Calculated properties

1. Ni2B in #140, (001) biaxial strain, ε = +2%: HSE03 volume 8.7 Å³ per atom; vs lab value: unstrained Ni2B (I4/mcm): volume 8.82 Å³/atom (diffraction)
2. Ba2N2Te in C2/m: GGA-PBEsol formation energy -1.04 eV per atom
3. Mg3Hg4S5Se2 in #160: GGA-PBEsol (remark: doubtful) lattice thermal conductivity along the c axis at 300 K 0.977 W/(m K)
4. CaHfO3 in #74: HSE06 hybrid DFT calculated band gap 5.72 eV
5. ordered LuTe0.5S0.5 in #166: HSE06 hybrid DFT calculated band gap 0.00 eV
6. K2BaS2 in #139: GGA-PBEsol hole mass (harmonic mean over directions) 6.817 m_e
7. Ta2TiWSi4 in #25: HISS calculated band gap 0.00 eV
8. SrCu2Se2 in #164: GGA-PBEsol (remark: doubtful: the cell is unstable against strain in DFT) elastic constant C11 119.1 GPa, elastic constant C12 45.93 GPa, elastic constant C13 42.14 GPa, elastic constant C33 121.7 GPa, elastic constant C44 -30.94 GPa
9. YTiAg4 in #65, constrained to the YScAg4 lattice: r2SCAN meta-GGA mean distance to the nearest neighbour 2.926 Å, mean distance from the Ti site to its 10 nearest neighbours 2.984 Å
10. NiSc2S4 in #12: HSE06 hybrid DFT (remark: not the ground state) largest spin moment on one atom 1.595 μB
11. NaAlVO4 in #82: TM volume 14.2 Å³ per atom
12. SrCaAg2Cu2Si4 in #21: MACE-MPA-0 (machine-learned potential) (remark: without LO-TO splitting) highest zone-center phonon 400 cm⁻¹
13. HfTa3In8 in #139: r2SCAN meta-GGA density 10.39 g/cm³, mean distance to the nearest neighbour 2.900 Å, lattice constant a 6.007 Å, lattice constant c 14.53 Å, mean distance from Hf to its 12 nearest neighbours 3.048 Å, mean distance from Ta to its 12 nearest neighbours 3.042 Å
14. V5Cr in #123: HISS volume 12.5 Å³ per atom
15. ordered NbAs0.75P0.25 in #5: r2SCAN meta-GGA formation energy -0.87 eV per atom
16. LaLiSTe in #166, (10-10) biaxial strain, ε = +0.75%: HSE06 hybrid DFT lattice constant a 4.687 Å, lattice constant c 34.88 Å, density 4.555 g/cm³, mean distance to the nearest neighbour 2.824 Å, shortest distance from Te to its first shell of neighbours 2.829 Å, longest distance from Te to its first shell of neighbours 2.854 Å